formula	symmetry	system	measured	theory	remark	result
YAgS4	P4/nbm, no. 125	(001) surface plane, against: TiO2	-	band alignment (HSE06, as a correction to r2SCAN+rVV10)	-	CBO with respect to rutile TiO2 (HSE06, lowest-energy surface) 2.39 eV; energy barrier for hole transfer from rutile-phase TiO2 calculated with HSE06 -4.18 eV; HSE06 minimum band offset relative to rutile TiO2 -4.18 eV
SmNiSb2	P4/nmm, no. 129	-	-	r²SCAN	4f moments left out	magnetization M 0.00 μB per atom
Cs3ZrNbAs4	P212121	-	-	r²SCAN	-	volumetric mass density 4.09 g/cm³; energy above the convex hull of competing phases 75 meV/atom; cohesive energy 3.58 eV atom⁻¹
NiCu17P9	I-4m2, no. 119	-	-	r²SCAN	-	formation enthalpy -0.14 eV atom⁻¹
Rb3VSe3S	Pnma, no. 62	(001) surface plane, slab: large	-	the study of adsorption in HSE06 (starting from r2SCAN+rVV10's structures)	-	DFT-HSE06 adsorption energy of atomic hydrogen -0.14 eV
beryllium polonide	P6_3mc, no. 186	-	-	r²SCAN	-	formation enthalpy -0.12 eV atom⁻¹
La2OTe2	Ibam, no. 72	-	-	PBEsol	-	G 24 GPa; Young's modulus E 63 GPa
MgB2C2	R-3c	-	-	r²SCAN	-	G 105 GPa; Young's modulus E 259 GPa
Y2Cr2C3	C2/m, no. 12	-	-	r²SCAN	-	G 91 GPa; Young's modulus E 222 GPa
Nb4AuC3	P63/mmc	-	-	r²SCAN	-	bulk modulus B0 243 GPa
PbYO	P4/nmm, no. 129	(102) surface plane	-	r²SCAN	-	work function φ 3.52 eV
Y3Co8Ge	P6_3/mmc, no. 194	compare: mixture	-	PBEsol	-	V_PBEsol 14.08 Å³/atom; E_f (PBEsol) -0.261 eV atom⁻¹; maximum atomic moment m_max at the PBEsol level 1.42 μ_B
CuTa4Se8	P-3m1, no. 164	-	-	a learned potential, on a structure that the potential relaxed and DFT didn't	-	volume of the MLFF-optimized structure without DFT optimization 20.92 Å³/atom; MLIP formation energy (MLIP-relaxed structure, no DFT relaxation) -0.891 eV atom⁻¹; MLIP energy above competing phases (MLIP-relaxed structure, no DFT relaxation) 5 meV/atom
Ni8Si16H	Imm2, no. 44	no spin	-	r²SCAN	-	V/N 12.8 Å³/atom
Cs2HgBe11NiHf12Te12	P1, no. 1	-	-	r2SCAN+rVV10	-	volumetric mass density 7.64 g/cm³; energy above the convex hull of competing phases 22 meV/atom; cohesive energy 4.79 eV atom⁻¹; Fermi-level density of states 0.21 per eV per atom
lanthanum borate	R-3c, no. 167	-	LaBO3 (Pnma): volume = 12.39 Å³/atom (296 K, diffraction)	r²SCAN	-	V/N 14.0 Å³/atom